{"formula": "cubic ordered Hf₀.₅Zr₀.₅Co₂", "sg": "F4̄3m, no. 216", "xc": "DFT (r2SCAN)", "mean atomic volume [Å3/atom]": 13.2}
{"formula": "rhombohedral AuCoBa₂", "sg": "R3m, no. 160", "xc": "DFT (PBEsol)", "mean atomic volume [Å3/atom]": 34.6}
{"formula": "hexagonal GaCoU", "sg": "P6̄2m, no. 189", "case": "(0001) in-plane biaxial strain of +2.4%", "xc": "MACE-MPA-0 (machine-learned potential)", "mean atomic volume [Å3/atom]": 17.0}
{"formula": "fcc Ar", "sg": "Fm3̄m, no. 225", "case": "P = 6 GPa", "xc": "HSE06+D3", "mean atomic volume [Å3/atom]": 25.2}
{"formula": "hexagonal SnFe₃Se₂", "sg": "P6₃/mmc, no. 194", "xc": "rVV10", "mean atomic volume [Å3/atom]": 19.3}
{"formula": "tetragonal Li₂CN₂", "sg": "I4/mmm, no. 139", "case": "(001) in-plane biaxial strain of +1%", "xc": "optB88-vdW", "mean atomic volume [Å3/atom]": 12.0, "experimental value": "unstrained Li2CN2 (I4/mmm): volume 11.78 Å³/atom (diffraction)"}
{"formula": "tetragonal ordered PbMgS₀.₅Se₁.₅", "sg": "P4mm, no. 99", "case": "(110) in-plane biaxial strain of +3%", "xc": "DFT (r2SCAN)", "mean atomic volume [Å3/atom]": 26.1}
{"formula": "Mg2Co2Sn", "sg": "P4/mbm", "xc": "DFT (PBEsol)", "mean atomic volume [Å3/atom]": 16.3}
{"formula": "α-Li₃N", "case": "(0001) in-plane biaxial strain of +2%", "xc": "PET-OMAD-S (machine-learned potential)", "mean atomic volume [Å3/atom]": 11.2, "experimental value": "unstrained Li3N (P6/mmm): volume 11.36 Å³/atom (diffraction)"}
{"formula": "C40 VSi₂", "sg": "P6₂22, no. 180", "case": "-1% [0001] uniaxial strain", "xc": "PET-OMat-S (machine-learned potential)", "mean atomic volume [Å3/atom]": 12.7, "experimental value": "unstrained VSi2 (P6422): volume 12.82 Å³/atom (diffraction)"}
{"formula": "tetragonal V₃O", "sg": "I4̄2m, no. 121", "xc": "DFT (r2SCAN)", "mean atomic volume [Å3/atom]": 11.2}
{"formula": "cubic Co₄FeZr", "sg": "F4̄3m, no. 216", "case": "(001) in-plane biaxial strain of -3.6%", "xc": "DFT (r2SCAN)", "mean atomic volume [Å3/atom]": 12.5}
{"formula": "Mn2CoAl", "sg": "F-43m", "case": "+0.75% biaxial strain in the (110) plane", "xc": "N12", "remark": "doubtful", "mean atomic volume [Å3/atom]": 11.2}
{"formula": "tetragonal ordered Mg₀.₅Zn₀.₅PbSe₂", "sg": "I4̄, no. 82", "xc": "hybrid DFT (HSE06)", "mean atomic volume [Å3/atom]": 31.4}
{"formula": "orthorhombic Ga₆AsP₅", "sg": "C222, no. 21", "case": "-1.6% [010] uniaxial strain", "xc": "PET-OMat-S (machine-learned potential)", "mean atomic volume [Å3/atom]": 21.2}
{"formula": "orthorhombic In₆PtNi₃La", "sg": "Amm2, no. 38", "xc": "hybrid DFT (HSE06)", "mean atomic volume [Å3/atom]": 19.3}
{"formula": "cubic AuNb₃", "sg": "Pm3̄n, no. 223", "case": "+0.75% [001] uniaxial strain", "xc": "PET-OMat-S (machine-learned potential)", "mean atomic volume [Å3/atom]": 18.1, "experimental value": "unstrained AuNb3 (Pm-3n): volume 17.56 Å³/atom (diffraction)"}
{"formula": "C40 WSi₂", "case": "-1% [0001] uniaxial strain", "xc": "DFT (PBEsol)", "mean atomic volume [Å3/atom]": 13.3, "experimental value": "unstrained WSi2 (I4/mmm): volume 13.48 Å³/atom (diffraction)"}
{"formula": "HgS", "sg": "R3m", "xc": "PET-OMat-S (machine-learned potential)", "mean atomic volume [Å3/atom]": 27.0, "experimental value": "HgS (F-43m): volume 25.05 Å³/atom (diffraction)"}
{"formula": "Au4Ag2Cd3", "sg": "C2/m", "case": "-0.8% biaxial strain in the (010) plane", "xc": "hybrid DFT (HSE06)", "mean atomic volume [Å3/atom]": 18.6}
{"formula": "hexagonal Ni₂B₃", "sg": "P6₃/mmc, no. 194", "xc": "DFT-LDA", "mean atomic volume [Å3/atom]": 8.0}
{"formula": "monoclinic UCa₂P₂O₁₀", "sg": "C2/m, no. 12", "xc": "DFT (r2SCAN)", "mean atomic volume [Å3/atom]": 12.9}
{"formula": "TaPt5", "sg": "C2/m", "xc": "r²SCAN+rVV10", "mean atomic volume [Å3/atom]": 15.4}
{"formula": "orthorhombic InB₃N₂P₂", "sg": "Pmm2, no. 25", "xc": "r²SCAN+rVV10", "mean atomic volume [Å3/atom]": 14.1}
{"formula": "BaVCoP2", "sg": "I-4m2", "xc": "DFT (PBEsol)", "mean atomic volume [Å3/atom]": 18.3}
{"formula": "tetragonal Cd₃Fe₄Ge", "sg": "P4/mmm, no. 123", "xc": "PET-OMat-S (machine-learned potential)", "mean atomic volume [Å3/atom]": 15.2}
{"formula": "tetragonal HgPb₄SeTe₄", "sg": "I4/mmm, no. 139", "xc": "SCAN", "mean atomic volume [Å3/atom]": 32.8}
{"formula": "monoclinic C₅FeO₅", "sg": "C2/c, no. 15", "case": "P = 2 GPa", "xc": "r²SCAN+D3(BJ)", "mean atomic volume [Å3/atom]": 13.3, "experimental value": "C5FeO5 (C2/c) at ambient pressure: volume 16.01 Å³/atom (diffraction)"}
{"formula": "Hf2TaVGe2", "sg": "Immm", "xc": "DFT (PBEsol)", "mean atomic volume [Å3/atom]": 16.9}
{"formula": "3R-InAgO₂", "xc": "hybrid DFT (HSE06)", "mean atomic volume [Å3/atom]": 14.9, "experimental value": "volume 14.63 Å³/atom (diffraction)"}
{"formula": "Mg3BN3", "sg": "P4/mmm", "case": "+0.5% uniaxial strain along [001]", "xc": "PET-OMat-S (machine-learned potential)", "mean atomic volume [Å3/atom]": 10.9, "experimental value": "unstrained Mg3BN3 (P63/mmc): volume 12.46 Å³/atom (diffraction)"}
{"formula": "orthorhombic SnPb₃SeTe₂S", "sg": "Fmm2, no. 42", "xc": "DFT (r2SCAN)", "mean atomic volume [Å3/atom]": 31.3}